According to r²SCAN, YTi3B8 [P6/mmm, hexagonal] has a calculated E_gap of 0.0 eV.
According to rVV10, GeSb2S2Te2 [R3m, rhombohedral] (+1.2% [11-20]/[0001] shear strain) has a calculated E_gap of 0.0 eV.
At the HSE level, 2H-MoTe2 [P63/mmc] (-1% biaxial strain in the (0001) plane) shows a calculated E_gap of 1.2 eV. As measured, unstrained MoTe2 (2H hexagonal, P63/mmc) has a band gap of 0.83 eV.
At the rSCAN level, Cs3KMoWO8 [P3m1, trigonal] shows a calculated E_gap of 5.2 eV.
At the HSE level, Ra3BaO4 [Cmmm] shows a calculated E_gap of 3.1 eV.
According to DSH, K2CsSbO4 [I-4, tetragonal] has a calculated E_gap of 6.9 eV.
At the WC level, K2HfH6 [P-62m, hexagonal] shows a calculated E_gap of 3.7 eV.
According to evGW0@PBEsol, HfZrSnS6 [Cm, monoclinic] (-1% (001) biaxial strain) has a calculated E_gap of 1.7 eV.
At the DD-r2SCANH level, Ba4TeSeH4 [Cmmm] shows a calculated E_gap of 3.3 eV.
According to MS-PBEl, Mg4Sb2O [I4/mmm, tetragonal] (keeping the Mg4Bi2O lattice) has a calculated E_gap of 0.2 eV.
According to r2SCAN+D3(BJ), Ga4CO4 [I-4, tetragonal] (+1.5% strain along the [110] axis, no transverse cell relaxation) has a calculated E_gap of 2.5 eV.
According to HSE, BeHg2ZnTe4 [Pmm2, orthorhombic] has a calculated E_gap of 1.2 eV.
At the GGA-PBEsol level, Cu2ZnSnS4 (copper zinc tin sulphide) [P-42c, tetragonal] (remark: doubtful: the gap is so narrow that the bands may be crossed or inverted) shows a calculated E_gap of 0.1 eV.
At the r2SCAN+D3(BJ) level, YAuS2 [P2/m, monoclinic] shows a calculated E_gap of 1.2 eV.
At the HSE level, Mg2Ru2O8ClF [Cm, monoclinic] (remark: doubtful: it relaxed to a cell whose proportions differ from the given one's by over 8%) shows a calculated E_gap of 1.3 eV.
At the GGA-PBEsol level, TiMoGeSi3 [C2, monoclinic] shows a calculated E_gap of 0.0 eV.
According to r²SCAN, GaAl2P3 [I-4m2] (+1.2% uniaxial strain along [001]) has a calculated E_gap of 1.9 eV.
According to GGA-PBEsol, beta-cristobalite-type GeO2 [I-42d] (+2.4% uniaxial strain along [001], other dimensions held) has a calculated E_gap of 3.7 eV. In experiments on unstrained GeO2 (rutile, P42/mnm), the band gap is 4.68 eV (10 K, optical absorption).
At the DD-r2SCANH level, Li2NaInCl6 [R3, rhombohedral] (keeping the Li2AgInCl6 lattice) shows a calculated E_gap of 7.0 eV.
According to PBEsol+SOC, Eu2Au4ZnGaIn2 [C222, orthorhombic] has a calculated E_gap of 0.0 eV.
At the r2SCANh level, cubic double perovskite strontium aluminum tantalate ((110) biaxial strain, ε∥ = +3%, ε⊥ = 0) shows a calculated E_gap of 4.8 eV.
At the GGA-PBEsol level, ScGaAlN3 [I4mm, tetragonal] (P = 5 GPa) shows a calculated E_gap of 0.7 eV.
At the vdW-DF2 level, InGa5BAs7 [R3m, rhombohedral] (+3% strain along the [0001] axis, no transverse cell relaxation) shows a calculated E_gap of 0.0 eV.
According to DD-r2SCANH, MgCd2S3 [I-4m2] (+1% uniaxial strain along [001]) has a calculated E_gap of 3.3 eV.